First-principles data

r²SCAN+rVV10 gives Ba₂GeSb₄S₁₀ (space group P4₂/mbc) a mean atomic volume of 25.9 Å³ per atom. Experiment gives Ba2GeSb4S10 (P42/mbc) a volume of 25.66 Å³/atom (293 K, diffraction). r²SCAN+rVV10 gives La₂Ge₂Br (space group I4₁/amd) a majority-minus-minority spin polarisation of the current of 0.0 %, an rms Fermi velocity of 4.62 10⁵ m/s, a ħω_p (minimum over directions) of 0.27 eV, a ρλ product of 39.5 10⁻¹⁶ Ω m², a minimum ρλ over the transport axes of 26.5 10⁻¹⁶ Ω m² and a plasma frequency maximized over polarization directions of 3.00 eV. r²SCAN with the coupling to phonons predicts that the Rh-Be compound RhBe₃ (space group P3̄m1) has an electronic specific heat coefficient γ calculated with r2SCAN of 3.46 mJ/(mol K²). r2SCAN gives Li₂MgSiS₄ (space group I4̄) a calculated direct band gap of 4.10 eV. PBEsol, from the Fermi surface gives NbPtGe (space group Pnma) a mean free-carrier plasma frequency ωpl of 2.52 eV. r²SCAN+rVV10 gives potassium vanadium oxide (K₃VO₄) (space group P2₁3) a mean atomic volume of 17.2 Å³ per atom. Experiment gives K3VO4 (I-42m) a volume of 17.82 Å³/atom (diffraction). r²SCAN+rVV10 gives HT-K₂LiAlF₆ a lowest zone-center optical phonon frequency of 75 cm^-1 and a highest optical phonon frequency for q → 0 including the nonanalytic term of 701 cm^-1. G0W0 from r²SCAN gives K₂Mg₂H₃F₃ (space group R3̄m) (start: r²SCAN) a smallest direct quasiparticle gap from G0W0 on top of r2SCAN of 7.84 eV and a direct QP gap minus fundamental QP gap (G_0W_0 from r2SCAN) of 0.00 eV. r²SCAN+rVV10 predicts that Hf₂GeTeSe (space group R3m) has a formation enthalpy of -1.02 eV/atom. Boltzmann equation in PET-MAD, on a structure that the potential relaxed and DFT didn't predicts that P2-NaCoO₂ (temperature: 300) has a relative coherence contribution to the lattice thermal conductivity at 300 K (BTE, machine-learned potential) of 1 %, a 4ph share of the total scattering rate of heat-carrying phonons at 300 K (phonon BTE with an ML potential) of 9 % and a thermal-conductivity-weighted median phonon mean free path at 300 K from the BTE with a machine-learning interatomic potential of 43.8 nm. r2SCAN predicts that molybdenum nickel phosphide (MoNiP) (space group P6̄2m) has a formation enthalpy of -0.58 eV/atom. PBEsol, for the best-conducting or the mean polarisation predicts that the Ca-Cd-In compound CaCdIn₆ (space group Fm3̄m) (wavelength: 532, thickness: 10) has a ħω_p of the lowest plasmon (most conductive polarisation or polarisation average) of 10.75 eV. PBEsol gives AgZnPO4 (space group I-4) a volumetric mass density of 4.72 g/cm3. an optimally tuned hybrid with spin-orbit coupling gives spinel HgAl₂Se₄ a calculated bandgap of 1.64 eV. r2SCAN gives calcium nickel zinc silicide (CaNiZnSi) (space group Cmcm) a mean atomic volume of 17.6 Å³ per atom. optB86b-vdW gives W2TcAsSe5 (space group Cm) a formation enthalpy of -0.45 eV/atom. HSE06, of the electrons alone, at long wavelengths gives LiZr₃O₅N (space group P3m1) a birefringence δ of 0.251 and a refractive index n of 2.230. HSE06 predicts that CsNbMoO6 (space group Ima2) has a calculated bandgap of 4.17 eV. r2SCAN predicts that corundum-type Co₂O₃ has a m*_DOS,e of 9.28 m_0, a m*e along the lightest axis of 2.01 m_0, an electron effective mass in the heaviest direction of 3.22 m_0, a CB to CB+1 separation ΔE at the CBM k-point of 0.29 eV, a density of states effective mass of holes mdh of 8.05 m_0 and a hole effective mass in the lightest direction of 2.70 m_0. r2SCAN predicts that BaCaGa4O8 (space group Imm2) has a calculated bandgap of 3.85 eV. DD-r²SCANH predicts that calcium titanium oxide (CaTiO₃) (space group P4/mbm) has a calculated bandgap of 3.86 eV. Measurements on CaTiO3 (Pnma) find a band gap of 3.2 eV (powder, 295 K, UV-vis absorption). r2SCAN gives copper aluminum rhodium oxide (Cu₂AlRhO₄) (space group C2/m) an electronic part of the relative permittivity (εel) of 7.08, a lowest zone-center optical phonon frequency of 94 cm^-1, a highest optical phonon frequency for q → 0 including the nonanalytic term of 754 cm^-1 and a mean polar phonon frequency of 448 cm^-1. r2SCAN gives TiVGe (space group I4/mmm) a formation enthalpy of -0.63 eV/atom. r²SCAN+rVV10 gives BaAg₂SiSe₄ (space group I4̄2m) a volumetric mass density of 5.63 g/cm3, an E_hull (compound itself excluded from the hull) of -10 meV atom⁻¹ and a cohesive energy per atom of 3.94 eV/atom. Experimentally, it has a density of 5.631 g/cm³ (tetragonal, calculated from X-ray cell).